Simulation summary

Formula & Symmetry & Case & Theory & Remark & Result & measured \\
\hline
Cd2Sn4Se5Te & P3m1 & - & DFT (LDA) & - & formation energy per atom -0.36 eV per atom & - \\
FeSb$_{2}$ & No. 58 & - & OFR2 & - & V/N 19.4 Å³/atom & volume = 20.32 Å³/atom (diffraction) \\
MoRh2Cu & I4/mmm & - & DFT (r2SCAN) & - & electronic DOS in a window of about ±0.4 eV centered on the Fermi energy 0.568 states/eV per atom; highest Γ-point phonon frequency of the simulation cell 251.0 cm⁻¹ & - \\
ordered HgSe$_{0.25}$Te$_{0.75}$ & No. 121 & - & PET-OMAD-S (machine-learned potential) & - & Hill shear modulus 11.92 GPa; E$_{Hill}$ 32.69 GPa; elastic tensor component C$_{11}$ 50.85 GPa; elastic tensor component C$_{12}$ 38.56 GPa; elastic tensor component C$_{13}$ 38.35 GPa; elastic tensor component C$_{33}$ 49.98 GPa & - \\
MgMnNi4Au2N2 & No. 139 & - & MACE-MPA-0 (machine-learned potential) & not the ground state & bulk modulus K 148 GPa & - \\
Nb$_{3}$TiCN$_{2}$ & No. 71 & - & MACE-MPA-0 (machine-learned potential) & - & Hill shear modulus 122.0 GPa; E$_{Hill}$ 319.0 GPa; Voigt-Reuss-Hill Poisson ratio ν$_{VRH}$ 0.307; longitudinal acoustic velocity (polycrystalline average) 7.745 km s⁻¹; S-wave velocity of the polycrystalline material 4.083 km s⁻¹; elastic Debye temperature θ$_{D}$ 595.6 K & - \\
w-BN & - & - & hybrid DFT (HSE06) & - & calculated electronic band gap 6.65 eV & BN (hexagonal, P63/mmc): band gap = 6.5 eV (approximate value) \\
LiSmS$_{2}$ & No. 166 & sheared by +2.25% between the [0001] and [11$\bar{2}$0] axes & DFT (r2SCAN) & - & electronic DOS in a window of about ±0.2 eV centered on the Fermi energy 0.587 states/eV per atom; average v$_{F}$ 0.740 10⁵ m/s; spin polarization near E$_{F}$ 100 %; highest spin magnetic moment among all atomic sites 4.946 μB & - \\
AsP3 & R3 & - & DFT (PBEsol) & - & V/N 19.4 Å³/atom & - \\
Sn$_{3}$SeS$_{5}$ & No. 156 & under biaxial strain of +0.75% in the (0001) plane & GW (G0W0 from HSE06) & - & calculated electronic band gap 2.02 eV & - \\
MgCd2ZnSe4 & R3m & - & DFT (LDA) & - & V/N 25.4 Å³/atom & - \\
CoAsO$_{4}$ & No. 12 & P = 2 GPa & DFT (r2SCAN) & - & calculated electronic band gap 1.86 eV & - \\
Sr2NiCuP2 & P-6m2 & - & HISS & - & elastic tensor component C$_{33}$ 126.8 GPa; elastic tensor component C$_{44}$ 43.26 GPa; Voigt-Reuss-Hill Poisson ratio ν$_{VRH}$ 0.266; longitudinal acoustic velocity (polycrystalline average) 5.258 km s⁻¹; S-wave velocity of the polycrystalline material 2.970 km s⁻¹; elastic Debye temperature θ$_{D}$ 361.2 K & - \\
Ti$_{3}$AlB & No. 221 & - & DFT (LDA) & - & electronic DOS in a window of about ±0.2 eV centered on the Fermi energy 0.617 states/eV per atom & - \\
BSe & R-3m & - & PBEsol+D3(BJ) & - & V/N 15.5 Å³/atom & - \\
Be$_{3}$HgTe$_{4}$ & No. 215 & under biaxial strain of -3% in the (110) plane & DFT (r2SCAN) & - & strain energy per atom 15.70 meV atom⁻¹; mean in-plane normal stress in the tension-positive convention -3.324 GPa & - \\